At the MGGAC level, rock-salt HgTe (Fm-3m) shows a density of states within about 0.4 eV of the Fermi energy of 0.476 states/eV per atom. At the r2SCAN meta-GGA level, CuAgSc$_{2}$S$_{4}$ (P222$_{1}$) (m/n superlattice, m = 2, n = 2) shows a theoretical band-gap energy of 1.43 eV. At the r2SCAN meta-GGA level, ordered Ga$_{0.5}$In$_{0.5}$O (R$\bar{3}$m) shows a formation enthalpy of -1.35 eV per atom. At the DFT (PBEsol) level, ZrTiPt2Si4 (Amm2) (1 + 1 superlattice) shows a density of states within about 0.4 eV of the Fermi energy of 0.312 states/eV per atom and a maximum phonon frequency at Γ (simulation cell) of 485.1 cm⁻¹. At the DFT (PBEsol) level, Ti$_{2}$MoCo (P4/mmm) shows a formation enthalpy of -0.26 eV per atom. At the r2SCAN meta-GGA level, MoV4 (I4/m) shows a formation enthalpy of -0.06 eV per atom. According to r2SCAN meta-GGA, cadmium carbodiimide (R$\bar{3}$m) has a formation enthalpy of -0.05 eV per atom. At the TPSS level, BaPdAgBiSb (P4/nmm) (1 + 1 superlattice) (remark: doubtful: it includes the strain energy of another functional's geometry) shows a formation enthalpy of -0.62 eV per atom. At the DFT (PBEsol) level, YCo$_{3}$Ni$_{2}$ (P6/mmm) (remark: doubtful) shows a density of states within about 0.4 eV of the Fermi energy of 1.287 states/eV per atom. According to DFT (PBEsol), Co6AlGa (P4/nmm) (2 + 2 superlattice) has a volume per atom of 11.1 Å3/atom. At the v2-sregTM level, TiCoRhSi (Cmme) (m/n superlattice, m = 1, n = 1) shows a density of states within about 0.4 eV of the Fermi energy of 0.503 states/eV per atom, a spin polarisation in the vicinity of the Fermi level of 19.84 % and a maximum atom-resolved spin moment of 0.298 Bohr magnetons. According to DFT (PBEsol), La$_{2}$CoNi (P$\bar{6}$m2) (m/n superlattice, m = 4, n = 4) has a volume per atom of 21.7 Å3/atom. At the r2SCAN meta-GGA level, Nb2Ti2MoWCo2 (Pma2) (2 + 2 superlattice) shows a density of states within about 0.4 eV of the Fermi energy of 0.850 states/eV per atom. According to HSE06 hybrid DFT, ZrCoGe (Pnma) has a theoretical band-gap energy of 0.00 eV. At the HISS+SOC level, La2Pd4Sb2AsP (P21/m) (2 + 2 superlattice) shows a density of states within about 0.4 eV of the Fermi energy of 0.272 states/eV per atom. According to r2SCAN meta-GGA, Hf3Zr3PtPd (R3) (1 + 1 superlattice) has a formation enthalpy of -0.43 eV per atom. According to PET-OMat-S (machine-learned potential), Ni$_{2}$BC (C2/m) (m/n superlattice, m = 2, n = 2) has a volume per atom of 8.2 Å3/atom. At the DFT (PBEsol) level, cobalt monoboride (Pnma) (remark: doubtful: the average over energy may be far from the value at the Fermi level itself, and can even change the other way) shows a density of states within about 0.4 eV of the Fermi energy of 0.380 states/eV per atom. At the DFT-LDA level, TaNbTe4 (P3m1) (2 + 2 superlattice) (remark: doubtful: it includes the strain energy of another functional's geometry) shows a formation enthalpy of -0.39 eV per atom. At the r2SCAN meta-GGA level, MnCo2Ge (Fm-3m) shows a volume per atom of 11.6 Å3/atom. At the HSE06 hybrid DFT level, Ca$_{2}$ZnCdP$_{2}$ (P2/m) (m/n superlattice, m = 2, n = 2) shows a photon energy at which the absorption coefficient reaches 10 μm⁻¹ of 2.421 eV, a R at 589 nm of 33.21 %, a refractive index at a wavelength of 589 nm of 3.716, a k (589 nm) of 0.121, a refractive index at a wavelength of 193 nm of 1.127 and a k (193 nm) of 1.958. According to r2SCAN meta-GGA, ZrIr$_{2}$Sn (Cmcm) has a volume per atom of 18.0 Å3/atom. At the DFT-LDA level, Po3P2 (R-3m) (remark: doubtful) shows a density of states within about 0.4 eV of the Fermi energy of 0.314 states/eV per atom. At the HSE06 hybrid DFT level, Ti4CrMoCo2 (P4/mmm) (1 + 1 superlattice) shows a net magnetization of 0.46 Bohr magnetons per atom. According to OFR2, HfTiZr$_{2}$S$_{2}$Se$_{6}$ (Pm) (m/n superlattice, m = 1, n = 1) has a photon energy at which the absorption coefficient reaches 10 μm⁻¹ of 1.358 eV, a R at 589 nm of 45.06 %, a refractive index at a wavelength of 589 nm of 3.547, a k (589 nm) of 2.269, a refractive index at a wavelength of 193 nm of 1.597 and a k (193 nm) of 1.829. At the DFT (PBEsol) level, TaNbCr$_{3}$Co (P2/c) (m/n superlattice, m = 2, n = 2) shows a density of states within about 0.4 eV of the Fermi energy of 1.323 states/eV per atom, a spin polarisation in the vicinity of the Fermi level of -0.42 % and a maximum atom-resolved spin moment of 0.318 Bohr magnetons. At the DFT (PBEsol) level, MnCo$_{3}$Al$_{2}$Ga$_{2}$ (P4/mmm) (m/n superlattice, m = 4, n = 4) shows a volume per atom of 11.7 Å3/atom. At the r2SCAN meta-GGA level, TaMoIr$_{4}$Co$_{2}$ (C2) (m/n superlattice, m = 2, n = 2) shows a volume per atom of 13.8 Å3/atom. According to HSE06 hybrid DFT, HfNb2N (P4/nmm) has a density of states within about 0.4 eV of the Fermi energy of 0.606 states/eV per atom. At the AM05 level, Ga$_{4}$Se$_{4}$TeS (Imm2) (m/n superlattice, m = 1, n = 1) shows a m$_{h}$* (harmonic average over directions) of 0.451 m_0. According to r²SCAN-L, ordered GaP$_{0.5}$Sb$_{0.5}$ (C2/m) has a density of states within about 0.4 eV of the Fermi energy of 0.406 states/eV per atom. Experimentally, MoNi3 (Pmmn) has a volume of 11.90 Å³/atom (diffraction). At the MACE-MPA-0 (machine-learned potential) level, MoNi$_{3}$ (P4/mmm) shows a volume per atom of 12.1 Å3/atom.